[WC] B2 RuAl, (001) biaxial strain, ε∥ = +2.4%, ε⊥ = 0: DOS within ~0.2 eV of EF = 0.822 states/eV per atom, ⟨vF⟩ = 5.384 10⁵ m/s
[PBEsol] IrCu2 in P-3m1: DOS within ~0.2 eV of EF = 0.693 states/eV per atom
[PBE] Fe2AlB2 MAB phase: DOS within ~0.2 eV of EF = 0.391 states/eV per atom, spin polarization ratio near the Fermi energy = -5.64 %, maximum local spin moment = 1.356 Bohr magnetons; vs experiment: ordered moment 1.19 μB (powder, for Fe, 2 K, saturation magnetization per Fe atom)
[revPBE+D3(BJ)-ATM] NaCl-type LaSb, biaxial ε∥ = +1%, (001) plane (remark: doubtful): DOS within ~0.2 eV of EF = 0.139 states/eV per atom
[LDA] ordered Sn0.5Ge0.5 in I-4m2, tetragonal: DOS within ~0.2 eV of EF = 0.124 states/eV per atom
[r2SCAN] Fe3RhN in Pm-3m, cubic, (111) biaxial strain, ε∥ = +1.6%, ε⊥ = 0: DOS within ~0.2 eV of EF = 0.666 states/eV per atom, spin polarization ratio near the Fermi energy = -80.92 %, maximum local spin moment = 2.969 Bohr magnetons
[PBE] LaNi2P2 in I4/mmm, +1% uniaxial strain along [110]: DOS within ~0.2 eV of EF = 0.388 states/eV per atom, energy difference ΔE with respect to the unstrained lattice = 0.733 meV/atom, uniaxial stress (tension positive) = 1.530 GPa
[PBEsol] NiBi2 in P31m: DOS within ~0.2 eV of EF = 0.432 states/eV per atom
[r2SCAN] L12 Pt3Ag: DOS within ~0.2 eV of EF = 0.882 states/eV per atom, ⟨vF⟩ = 4.351 10⁵ m/s
[r2SCAN] Rh in Fm-3m: DOS within ~0.2 eV of EF = 1.331 states/eV per atom, ⟨vF⟩ = 6.057 10⁵ m/s
[PBE] Au2In in Amm2, orthorhombic, biaxial ε∥ = -1.5%, (001) plane: DOS within ~0.2 eV of EF = 0.264 states/eV per atom, half-trace of the in-plane stress tensor (compression negative) = -1.459 GPa
[PBEsol+D3(BJ)] ordered Na2HgSb0.5As0.5 in Amm2, orthorhombic: DOS within ~0.2 eV of EF = 0.326 states/eV per atom